| Compound | Symmetry | Theory | Cell volume per atom [Å³ per atom] | measured |
|---|---|---|---|---|
| rhombohedral CaRu2ZrO6 | R32 | MACE-MPA-0 (machine-learned potential) | 11.3 | - |
| monoclinic ZrSiO4 | P2 | SevenNet-l3i5+D3(BJ) (machine-learned potential) | 17.1 | ZrSiO4 (I41/amd): volume 10.88 Å³/atom (diffraction) |